Computed values

* ZrGe2O6 (P-31m): r2SCAN (remark: without LO-TO splitting) highest phonon wavenumber at q = 0 (without LO–TO splitting) 768 cm^-1
* TiAs2S6 (R3): BEEF-vdW (remark: without LO-TO splitting) highest phonon wavenumber at q = 0 (without LO–TO splitting) 381 cm^-1
* BaSnZr2O6 (Imm2): PBEsol (remark: without LO-TO splitting) highest phonon wavenumber at q = 0 (without LO–TO splitting) 782 cm^-1
* WTe3Se8 (R-3m), at 2 GPa: r2SCAN+rVV10 (remark: without LO-TO splitting) highest phonon wavenumber at q = 0 (without LO–TO splitting) 222 cm^-1
* zinc selenide ZnSe (P4_2/mnm): r2SCAN (remark: without LO-TO splitting) highest phonon wavenumber at q = 0 (without LO–TO splitting) 229 cm^-1 [expt.: ZnSe (zinc blende, F-43m): highest zone-centre phonon 205 cm⁻¹ (powder, 300 K, Raman scattering)]
* copper cadmium iodide Cu2CdI4 (I-42m): r2SCAN (remark: without LO-TO splitting) highest phonon wavenumber at q = 0 (without LO–TO splitting) 143 cm^-1
* Ruddlesden-Popper Ba2ZrO4 (I4/mmm), -1% strain applied along the [100] axis: PBEsol (remark: without LO-TO splitting) highest phonon wavenumber at q = 0 (without LO–TO splitting) 553 cm^-1
* mercury beryllium telluride HgBe3Te4 (Amm2): r2SCAN (remark: without LO-TO splitting) highest phonon wavenumber at q = 0 (without LO–TO splitting) 476 cm^-1
* TlGaPAs (R3m): PET-MAD-S 1.6 (machine-learned potential) (remark: without LO-TO splitting) highest phonon wavenumber at q = 0 (without LO–TO splitting) 353 cm^-1
* HfOS (P4/nmm): PBEsol (remark: without LO-TO splitting) highest phonon wavenumber at q = 0 (without LO–TO splitting) 595 cm^-1
* Y3HfAl8 (P3m1): PBEsol (remark: without LO-TO splitting) highest phonon wavenumber at q = 0 (without LO–TO splitting) 424 cm^-1
* Be6ZnS2Se5 (R3m): r2SCAN (remark: without LO-TO splitting) highest phonon wavenumber at q = 0 (without LO–TO splitting) 624 cm^-1
* Nb4C2SeSTe2 (Cm), (100)-plane biaxial strain: +0.5%: rVV10 (remark: without LO-TO splitting) highest phonon wavenumber at q = 0 (without LO–TO splitting) 555 cm^-1
* LaAg4In2 (I4/mmm): PET-MAD-S 1.6 (machine-learned potential) (remark: without LO-TO splitting) highest phonon wavenumber at q = 0 (without LO–TO splitting) 204 cm^-1
* Ru-Pd-Ni compound RuPdNi2 (P4/mmm): HISS (remark: doubtful: a missing or small moment may come from starting with too little spin, or none; without LO-TO splitting) highest phonon wavenumber at q = 0 (without LO–TO splitting) 264 cm^-1
* Sn7C (P-43m), +4.5% shear strain between [001] and [110]: PBEsol (remark: without LO-TO splitting) highest phonon wavenumber at q = 0 (without LO–TO splitting) 445 cm^-1
* NiAg2Sn2 (P-6m2): PET-OMat-S (machine-learned potential) (remark: without LO-TO splitting) highest phonon wavenumber at q = 0 (without LO–TO splitting) 192 cm^-1
* Li-La-Pd-Pt compound Li2La4Pd3Pt3 (I4/mmm): PET-MAD-S 1.6 (machine-learned potential) (remark: without LO-TO splitting) highest phonon wavenumber at q = 0 (without LO–TO splitting) 365 cm^-1
* Ta-W-Cu compound Ta2WCu (Fm-3m): r2SCAN (remark: without LO-TO splitting) highest phonon wavenumber at q = 0 (without LO–TO splitting) 187 cm^-1
* yttrium scandium aluminum nitride YSc2AlN4 (R-3m): HSE06 (remark: without LO-TO splitting) highest phonon wavenumber at q = 0 (without LO–TO splitting) 703 cm^-1
* Sr2GeO4 (I4/mmm): PBEsol (remark: without LO-TO splitting) highest phonon wavenumber at q = 0 (without LO–TO splitting) 602 cm^-1
* Cd3S2Te (P63mc): PBEsol (remark: without LO-TO splitting) highest phonon wavenumber at q = 0 (without LO–TO splitting) 287 cm^-1
* zirconium cobalt silicide ZrCoSi2 (R-3m): PBEsol (remark: without LO-TO splitting) highest phonon wavenumber at q = 0 (without LO–TO splitting) 404 cm^-1
* V-Mo compound V4Mo (R-3m), pressure: 12 GPa: PET-OMAD-S (machine-learned potential) (remark: without LO-TO splitting) highest phonon wavenumber at q = 0 (without LO–TO splitting) 285 cm^-1
* Nb-Ni-In compound NbNi2In (Fm-3m): HSE06 (remark: without LO-TO splitting) highest phonon wavenumber at q = 0 (without LO–TO splitting) 195 cm^-1
* CdGe2SeTe2 (P3m1): r2SCAN+rVV10 (remark: without LO-TO splitting) highest phonon wavenumber at q = 0 (without LO–TO splitting) 177 cm^-1
* Mg2La2Ag3AuIn2 (C2), on the lattice of Mg2La2Ag3AuAl2: PBEsol (remark: without LO-TO splitting) highest phonon wavenumber at q = 0 (without LO–TO splitting) 264 cm^-1
* In4P3Sb (Amm2), +1.5% biaxial strain in (100), no Poisson relaxation: SOGGA (remark: without LO-TO splitting) highest phonon wavenumber at q = 0 (without LO–TO splitting) 296 cm^-1
* enargite-type Cu3PS4, (010)-plane biaxial strain: -1%: PBEsol (remark: without LO-TO splitting) highest phonon wavenumber at q = 0 (without LO–TO splitting) 498 cm^-1 [expt.: unstrained Cu3PS4 (Pmn21): highest zone-centre phonon 539 cm⁻¹ (298 K, A' mode, IR and Raman)]
* L21 FeCo2Ga, (001)-plane biaxial strain: +1.6%: HSE03 (remark: without LO-TO splitting) highest phonon wavenumber at q = 0 (without LO–TO splitting) 254 cm^-1
* In2AlP2As (I-4m2), +1.6% biaxial strain in (001), no Poisson relaxation: PET-OMAD-S+D3(BJ) (machine-learned potential) (remark: without LO-TO splitting) highest phonon wavenumber at q = 0 (without LO–TO splitting) 390 cm^-1
* MgV3N (Pm-3m): PBEsol (remark: without LO-TO splitting) highest phonon wavenumber at q = 0 (without LO–TO splitting) 687 cm^-1